Simulation summary

## ordered Sc0.625In0.375N (Cm)
PBE results
lattice parameter along the a axis: 14.15 angstrom
b: 3.257 angstrom
lattice parameter c: 10.75 angstrom

## CoNi2Cu2 (I4/mmm), (110) surface, 6.9 Å film
PET-OMat-S (machine-learned potential) results
E_surf: 2.11 J m⁻²

## tantalum vanadium oxide TaVO5 (Pnma), Ti_{V} center, 1 in 4
r2SCAN results
lattice parameter along the a axis: 11.98 angstrom
b: 5.577 angstrom
lattice parameter c: 7.018 angstrom
average distance from the dopant site to its 4 nearest neighbors: 1.801 angstrom
ΔV/V (per-atom volumes): 1.358 %

## trigonal tellurium (P3_121), (0001) face, 6.0 Å film
PBEsol+D3 results
remark: doubtful
calculated Eg (direct): 0.953 eV
experiment: Te (P3121): band gap 0.34 eV (at 10 K, by optical absorption, on a single crystal)

## ordered Cd0.5Zn0.5S0.5Se0.5 (P3m1)
PBE0@PBE results
calculated Eg (direct): 2.764 eV
experiment: Cd0.5Zn0.5S0.5Se0.5 (wurtzite, P63mc): band gap 2.45 eV (film, 300 K, optical transmission)

## orthorhombic osmium diboride, neutral V_{Os} center, 24-atom cell, B-rich
revPBE results
remark: doubtful: it includes the strain energy of another functional's geometry
formation enthalpy: 2.39 eV

## Ni2GeSi (P21), (100) surface, 4.5 Å film
PBE results
calculated energy band gap: 0.00 eV

## Ti2NCl (P-6m2)
PET-OMAD-S (machine-learned potential) results
elastic tensor component C44: 118.4 GPa
Poisson's ratio (Voigt–Reuss–Hill average): 0.194
polycrystalline longitudinal elastic wave velocity vl: 7.523 km/s
isotropic aggregate VS: 4.637 km/s
Debye temperature from elastic constants: 666.9 K

## ordered Hf0.5Ti0.5O2 (Pmn2_1), (100) face, 3.9 Å film
PBEsol results
conduction band minimum below the vacuum level: 3.26 eV

## tetragonal germanium dioxide, (100) face, 6.7 Å film
LDA results
valence band maximum below the vacuum level: 8.57 eV

## zirconium platinum silicide ZrPtSi2 (Pmn2_1), (110) face, 10.0 Å film
PBE results
DOS near EF (about ±0.2 eV): 0.469 states/eV per atom

## B2 YRh (Pm-3m), (110) surface, 4.8 Å film
PBEsol results
DOS near EF (about ±0.2 eV): 0.549 states/eV per atom

## MnP-type rhodium germanide, (100) face, 11.3 Å film
PBEsol results
E_surf: 2.25 J m⁻²

## 3R-MoSSe, sheet, 2 layers
LDA results
remark: doubtful
conduction band minimum below the vacuum level: 3.66 eV

## rock salt rubidium iodide, neutral V_{Rb} center, 32-atom cell
PBE+D3(BJ) results
net magnetic moment of the simulation cell (spin only): 0.966 Bohr magnetons
highest spin moment of any atom: 0.122 Bohr magnetons

## Al2CTe (R3m), (11-20) surface, 10.8 Å film
r2SCAN+SOC results
remark: doubtful: it includes the strain energy of another functional's geometry
E_surf: 0.36 J m⁻²

## Ni-Rh-Cu-Al compound NiRh3Cu2Al2 (Fmm2)
RPBE results
remark: doubtful: it includes the strain energy of another functional's geometry
alloy formation enthalpy from the Pmm2 parent compounds Ni2CuAl and Rh2CuAl: 13.78 meV/atom

## barium strontium titanium oxide Ba2SrTi3O9 (Pm), neutral V_{Ti} center (site 2 of 2), 30-atom cell, from the pure elements
PET-OMat-S (machine-learned potential) results
formation enthalpy: 13.88 eV

## LaCeO2Te (I4mm), (100) face, 4.1 Å film
HSE06 results
highest spin moment of any atom: 0.984 Bohr magnetons

## zinc blende Si0.5Ge0.5
r2SCAN results
G_VRH: 63.87 GPa
aggregate Young's modulus Y (VRH): 153.0 GPa
elastic tensor component C11: 148.8 GPa
elastic tensor component C12: 52.02 GPa
elastic tensor component C44: 76.89 GPa

## YLuN2 (P4/mmm), (110) surface, 7.1 Å film
LAK results
valence band maximum below the vacuum level: 3.35 eV

## Al4PAs2Sb (Cm), (010) surface, 6.1 Å film
PBEsol results
E_surf: 0.80 J m⁻²

## cadmium zinc oxide Cd2Zn5O7 (R3m), N_{O} center (site 5 of 7), 14.3% N
r2SCAN results
remark: doubtful
net magnetic moment of the simulation cell (spin only): 0.356 Bohr magnetons
highest spin moment of any atom: 0.178 Bohr magnetons

## cubic barium fluoride (Fm-3m), (111) face, 7.2 Å film
HSE06 results
valence band maximum below the vacuum level: 8.71 eV